Computed values

compound; space group; system; method; remark; mean atomic volume [Å³ per atom]; lab value
Co3Fe2Pt; Cmmm; (100)-plane biaxial strain: +1.6%; DFT-PBEsol; -; 11.9; -
germanium-I; -; at p = 8 GPa; CHGNet 0.3.0 (machine-learned potential); -; 21.8; Ge (Fd-3m) at ambient pressure: volume = 22.63 Å³/atom (diffraction)
tetragonal BaO2; I4/mmm; -; DFT-PBEsol; -; 16.2; volume = 16.52 Å³/atom (diffraction)
TiSiO4 (titanium orthosilicate); Ima2; -; rigid-ion Morse (force field); -; 22.5; -
ordered W0.25Mo0.75; Pmma; +3.6% uniaxial strain parallel to [001]; EAM (force field); -; 16.0; -
ordered Cd0.5Hg0.5Te; R3m; -1.5% uniaxial strain parallel to [1-100]; DFT (LDA); -; 33.6; -
AgW; Cmmm; -; SevenNet-l3i5 (machine-learned potential); -; 16.5; -
Sc3In3AlN7; Cm; -; DFT (r2SCAN); -; 11.6; -
B3Ga2N6Y; P3m1; -; PET-MAD-S 1.6 (machine-learned potential); -; 9.5; -
HfZrNbSe6; P3m1; -; PBE+D3(BJ); -; 23.0; -
Ge2O8SiZr; Cmmm; -; rigid-ion Morse (force field); -; 10.0; -
Fe3In2; R-3m; (0001)-plane biaxial strain: -0.5%; DFT-PBEsol; -; 15.1; -
CoK3O4Pd; Cmcm; -; PBE+U; -; 17.8; -
MgCdAl4O8; F-43m; +3% biaxial strain in the (001) plane; DFT-PBE; -; 10.6; -
BiGeS4Sb; I-4m2; -; DFT-PBEsol; -; 23.1; -
Au2GaLi4Pb; R3m; (10-10)-plane biaxial strain: -2%; DFT-PBE; -; 16.7; -
fluorite-type magnesium fluoride; -; at p = 8 GPa; DFT-PBEsol; -; 9.4; MgF2 (P42/mnm) at ambient pressure: volume = 10.73 Å³/atom (diffraction)
Ti3VO6; R3; +2.25% uniaxial strain along [11-20]; MACE-MPA-0 (machine-learned potential); -; 10.7; -
Al2AsCTl; P4mm; (001)-plane biaxial strain: +3%; revTPSS; -; 21.0; -
CuAu-ordered Al0.5Ga0.5As; P-4m2; -; PET-MAD-S 1.6 (machine-learned potential); -; 22.9; -
WC-type molybdenum mononitride; -; -1% uniaxial strain parallel to [1-100]; DFT (LDA); -; 9.8; unstrained MoN (P63mc): volume = 10.01 Å³/atom (diffraction)
ordered Zn0.25Cd0.75O; P-43m; -; DFT-PBE; -; 15.7; -
Mn2P2O7 (manganese pyrophosphate); P21/c; (001)-plane biaxial strain: -1.6%; DFT (LDA); not the ground state; 10.8; unstrained Mn2P2O7 (C2/m): volume = 11.45 Å³/atom (diffraction)
GeSi2; P-3m1; (0001)-plane biaxial strain: -1.2%; Tersoff (force field); -; 20.5; -
Al2NP; P3m1; (0001)-plane biaxial strain: -2.4%; DFT-PBE; -; 14.9; -
BiCdK; P4/nmm; -; DFT-PBEsol; -; 33.0; -
Al2Cu3Ru3; R-3m; -; MACE-MPA-0 (machine-learned potential); -; 13.6; -
CsGdMo2O8; Pccm; -; PBE+U; -; 17.2; CsGdMo2O8 (P2/c): volume = 16.25 Å³/atom (300 K, diffraction)
Au3Cu3Sn2; Amm2; +4.5% uniaxial strain parallel to [100]; r²SCAN+D3(BJ); -; 16.7; -
antiperovskite Ti3InC; Pm-3m; -; DFT-PBE; -; 15.3; -
dhcp palladium; -; -; EAM (force field); -; 14.8; Pd (Fm-3m): volume = 14.71 Å³/atom (diffraction)
Al3O6Y; R3; +0.8% uniaxial strain parallel to [0001]; PET-OMAD-S (machine-learned potential); -; 9.7; -